DFT results

Formula & Symmetry & Case & Theory & Theoretical band gap [eV] & measured \\
\hline
CuI & P3m1, #156 & - & DFT-HSE06 & 2.85 & CuI (F-43m): band gap = 3.0 eV (approximate) \\
CaBe3O4 & P-62c & - & DFT-HSE06 & 5.37 & - \\
InSbSeTe2 & - & sheet & DFT-HSE06 & 1.14 & - \\
InGa$_{3}$N$_{3}$As & P3m1, #156 & - & AM05 & 0.00 & - \\
InSe & - & ultrathin sheet & DFT (LDA) & 1.21 & - \\
V2Mo2O11 & R-3m & -1.5% uniaxial strain along [0001], other dimensions held & PBE0 & 2.44 & - \\
ReSSe & P-3m1, #164 & biaxial ε$_{∥}$ = +3%, (0001) plane & r2SCAN+D3(BJ) & 0.00 & unstrained ReSSe (alloy, P-1): optical gap = 1.39 eV (exciton peak in optical absorption) \\
Mg$_{2}$Cd$_{2}$HgS$_{5}$ & R3m, #160 & - & DFT-PBEsol & 0.83 & - \\